Calculated properties

Task: estimate the SevenNet-0 (machine-learned potential) result for Li2RbBiI6 (Fm-3m).
Answer: polycrystalline longitudinal sound velocity 2.943 km s⁻¹, isotropic aggregate VS 1.303 km s⁻¹ and θD^el 116.5 K

Q: What does PET-MAD-S 1.6 (machine-learned potential) give for SnGeSi4 (No. 21)?
A: The polycrystalline longitudinal sound velocity is 6.015 km s⁻¹, the isotropic aggregate VS is 3.456 km s⁻¹ and the θD^el is 403.0 K.

Task: estimate the SevenNet-l3i5 (machine-learned potential) result for AlInNa2 (No. 216).
Answer: polycrystalline longitudinal sound velocity 3.478 km s⁻¹, isotropic aggregate VS 1.593 km s⁻¹ and θD^el 186.5 K

Task: estimate the MACE-MPA-0 (machine-learned potential) result for tellurium (Te) (No. 51) (remark: doubtful).
Answer: polycrystalline longitudinal sound velocity 2.919 km s⁻¹, isotropic aggregate VS 1.246 km s⁻¹ and θD^el 131.3 K
In the lab, Te (P3121) shows a longitudinal speed of sound of 2610 m/s and a Debye temperature of 153 K (low temperature limit). In the lab, Te (P3221) shows a transverse speed of sound of 1.41 km/s (polycrystal, 98% dense, ultrasonic pulse-echo).

Task: estimate the DFT-PBEsol result for Ga5NP3As (No. 44).
Answer: polycrystalline longitudinal sound velocity 5.886 km s⁻¹, isotropic aggregate VS 3.374 km s⁻¹ and θD^el 421.8 K

Q: What does MACE-MPA-0 (machine-learned potential) give for In3Y (No. 221) (constrained to the YTl3 lattice)?
A: The polycrystalline longitudinal sound velocity is 3.011 km s⁻¹, the isotropic aggregate VS is 1.828 km s⁻¹ and the θD^el is 199.8 K.

Task: estimate the PET-OMat-S (machine-learned potential) result for silver (Ag).
Answer: polycrystalline longitudinal sound velocity 3.409 km s⁻¹, isotropic aggregate VS 1.476 km s⁻¹ and θD^el 189.9 K
In the lab, it shows a longitudinal speed of sound of 3704 m/s, or 3.704 km/s (isotropic, derived from tabulated elastic moduli), a transverse speed of sound of 1660 m/s and a Debye temperature of 225 K (fcc, bulk value).

Task: estimate the SevenNet-l3i5 (machine-learned potential) result for NbZrBa2O6 (No. 225).
Answer: polycrystalline longitudinal sound velocity 6.377 km s⁻¹, isotropic aggregate VS 3.423 km s⁻¹ and θD^el 462.8 K

Task: estimate the PET-MAD-S 1.6 (machine-learned potential) result for copper(II) sulfide (CuS) (No. 216).
Answer: polycrystalline longitudinal sound velocity 5.194 km s⁻¹, isotropic aggregate VS 2.233 km s⁻¹ and θD^el 290.8 K

Task: estimate the SevenNet-0 (machine-learned potential) result for PdTe2 (Pa-3).
Answer: polycrystalline longitudinal sound velocity 3.131 km s⁻¹, isotropic aggregate VS 0.908 km s⁻¹ and θD^el 105.5 K
In experiments on PdTe2 (trigonal CdI2 type, P-3m1), the Debye temperature is 202 K (single crystal, calorimetric, thermal relaxation calorimetry).

Q: What does PET-MAD-S 1.6+D3(BJ) (machine-learned potential) give for aluminum antimonide (AlSb) (constrained to the GaSb lattice)?
A: The polycrystalline longitudinal sound velocity is 4.596 km s⁻¹, the isotropic aggregate VS is 2.448 km s⁻¹ and the θD^el is 266.9 K.
In experiments on unstrained AlSb (F-43m), the longitudinal speed of sound is 4.85 km/s (298 K), the transverse speed of sound is 2.84 km/s and the Debye temperature is 292 K (referred to 0 K).

Task: estimate the DFT-PBE result for beta-tin silicon (No. 141).
Answer: polycrystalline longitudinal sound velocity 7.676 km s⁻¹, isotropic aggregate VS 4.214 km s⁻¹ and θD^el 562.7 K
Experimentally, Si (Fd-3m) has a transverse speed of sound of 5.35 km/s (298 K, isotropic average from elastic moduli). Experimentally, Si (cubic, Fd-3m) has a longitudinal speed of sound of 9 km/s. Experimentally, Si (phase not stated) has a Debye temperature of 645 K (listed as high-temperature value).

Q: What does PET-OMAD-S (machine-learned potential) give for RhSb3 (Im-3)?
A: The polycrystalline longitudinal sound velocity is 4.472 km s⁻¹, the isotropic aggregate VS is 2.550 km s⁻¹ and the θD^el is 289.5 K.

Q: What does SevenNet-0 (machine-learned potential) give for HfGe (No. 225)?
A: The polycrystalline longitudinal sound velocity is 3.792 km s⁻¹, the isotropic aggregate VS is 1.776 km s⁻¹ and the θD^el is 219.2 K.

Q: What does DFT-PBEsol give for trigonal selenium (remark: doubtful)?
A: The polycrystalline longitudinal sound velocity is 3.222 km s⁻¹ and the isotropic aggregate VS is 1.919 km s⁻¹.
When it is measured, the longitudinal speed of sound is 3350 m/s (293 K). When Se (amorphous) is measured, the transverse speed of sound is 0.96 km/s (290 K).

Q: What does SevenNet-0 (machine-learned potential) give for spinel Sc2ZnO4?
A: The polycrystalline longitudinal sound velocity is 7.313 km s⁻¹, the isotropic aggregate VS is 3.823 km s⁻¹ and the θD^el is 552.0 K.

Q: What does PET-OMat-S+D3(BJ) (machine-learned potential) give for Al3As2Sb (No. 21)?
A: The polycrystalline longitudinal sound velocity is 5.354 km s⁻¹, the isotropic aggregate VS is 2.975 km s⁻¹ and the θD^el is 338.4 K.

Task: estimate the DFT-PBEsol result for zinc-blende mercury selenide.
Answer: polycrystalline longitudinal sound velocity 2.965 km s⁻¹, isotropic aggregate VS 1.341 km s⁻¹ and θD^el 146.6 K
In the lab, it shows a Debye temperature of 151 K.

Q: What does GFN1-xTB (tight binding) give for AlGa2As3 (No. 20)?
A: The polycrystalline longitudinal sound velocity is 4.566 km s⁻¹, the isotropic aggregate VS is 2.476 km s⁻¹ and the θD^el is 288.4 K.

Q: What does PET-OMat-S (machine-learned potential) give for AlCuIr (No. 216)?
A: The polycrystalline longitudinal sound velocity is 4.003 km s⁻¹, the isotropic aggregate VS is 0.556 km s⁻¹ and the θD^el is 76.32 K.

Q: What does PET-OMat-S (machine-learned potential) give for half-Heusler FeTaSb?
A: The polycrystalline longitudinal sound velocity is 4.998 km s⁻¹, the isotropic aggregate VS is 2.671 km s⁻¹ and the θD^el is 341.6 K.

Task: estimate the SevenNet-0 (machine-learned potential) result for TiGd3C (No. 221).
Answer: polycrystalline longitudinal sound velocity 3.836 km s⁻¹, isotropic aggregate VS 2.090 km s⁻¹ and θD^el 237.1 K

Task: estimate the PET-OMat-S (machine-learned potential) result for tungsten (W).
Answer: polycrystalline longitudinal sound velocity 5.053 km s⁻¹, isotropic aggregate VS 2.740 km s⁻¹ and θD^el 360.0 K
In the lab, it shows a longitudinal speed of sound of 5.41 km/s (bulk (plate) velocity, drawn), a transverse speed of sound of 2.86 km/s (298 K) and a Debye temperature of 400 K (bcc).

Q: What does DFT (LDA) give for Pb3Ca (No. 221)?
A: The polycrystalline longitudinal sound velocity is 2.741 km s⁻¹, the isotropic aggregate VS is 1.436 km s⁻¹ and the θD^el is 159.0 K.